Calculated properties

At the BEEF-vdW level, FeBr2 (space group P-3m1) shows a spin magnetic moment of Fe of 3.52 μ_B. Experimentally, it has an ordered moment of 4.4 μB (CdI2 type, for Fe, extrapolated to 0 K). According to r²SCAN+rVV10, orthorhombic Ag₅SbS₄ (space group Cmc2₁, no. 36) has a formation energy of -0.17 eV atom⁻¹. At the PBE+U level, orthorhombic GdMnO₃ (space group Pnma, no. 62) shows a longitudinal velocity of sound of 5.62 km/s, a shear wave velocity of 3.00 km/s and a Debye temperature of 433 K. Experiment gives it a Debye temperature of 474 K (calorimetric, approximate, from low-temperature specific heat). According to r²SCAN+rVV10, orthorhombic Ba₂YCu₃O₇ (space group Pmmm, no. 47) has a formation energy of -2.12 eV atom⁻¹. Measurements on it find a formation enthalpy of -2660 kJ/mol (solution calorimetry). According to MS2, cubic Nd₂Zr₂O₇ (space group Fd3̄m, no. 227) has a longitudinal velocity of sound of 6.83 km/s, a shear wave velocity of 3.81 km/s and a Debye temperature of 527 K. Measurements on it find a Debye temperature of 514 K (pyrochlore, powder, calorimetric, heat capacity). According to PBEsol, B1 CaS has an ε∞ of 5.21. According to optB88-vdW, half-Heusler TiCoSb has an a-axis length of 5.887 Å. In the lab, it shows a = 5.883 Å (C1b half-Heusler, X-ray powder diffraction). At the RPBE level, berthierite (FeSb₂S₄) shows a spin magnetic moment of Fe of 3.16 μ_B. According to r²SCAN+U, Fe2GeO4 (space group Fd-3m) has a spin magnetic moment of Fe of 3.48 μ_B. Experimentally, it has an ordered moment of 4.05 μB (for Fe, the largest amplitude of a modulated moment, at 1.8 K, by neutron diffraction, on a powder). According to revPBE+D3, rhombohedral Na₂Ta₄O₁₁ (space group R3̄c, no. 167) has a volume of 12.1 Å3/atom. Measurements on it find a volume of 11.92 Å³/atom (293 K, diffraction). At the HSE06+D3 level, Cr (space group Im-3m) (remark: in its own antiferromagnetic order) shows a magnetic moment of 0.00 μB per atom. According to revTPSS, rhombohedral perovskite CsGeCl₃ has an a-axis length of 7.781 Å and a c-axis lattice parameter of 9.500 Å. At the r²SCAN+D4 level, ThO2 (space group Fm-3m) shows an effective isotropic shear modulus μ of 95.4 GPa, a Young's modulus of a randomly oriented polycrystal of 247 GPa, a Poisson's ratio (polycrystalline average) of 0.297, a second-order elastic constant C11 of 375 GPa, a second-order elastic constant C12 of 116 GPa and a second-order elastic constant C13 of 116 GPa. In the lab, ThO2 (Fm-3m) shows a shear modulus of 94.2 GPa (thorianite, fluorite type), a Young's modulus of 241 GPa, a Poisson's ratio of 0.28 (cubic), a C11 of 367 GPa (fluorite, single crystal) and a C12 of 106 GPa (fluorite, single crystal). At the optB86b-vdW level, erlichmanite (OsS₂) shows an a-axis length of 5.650 Å. Experiment gives it a = 5.62 Å (erlichmanite, approximate value). According to PBE+D3, Er2CdS4 (space group Fd-3m) has a formation energy of -1.73 eV atom⁻¹. At the SCAN level, monoclinic KPb₂Cl₅ (space group P2₁/c, no. 14) (remark: it relaxed far from the starting structure) shows an effective isotropic shear modulus μ of 12.5 GPa, a Young's modulus of a randomly oriented polycrystal of 32.0 GPa, a Poisson's ratio (polycrystalline average) of 0.285, a second-order elastic constant C11 of 48.8 GPa, a second-order elastic constant C12 of 19.9 GPa and a second-order elastic constant C13 of 21.0 GPa. Measurements on it find a shear modulus of 11.1 GPa (G55, approximate) and a Young's modulus of 24.9 GPa (single crystal, E2, along axis 2, approximate).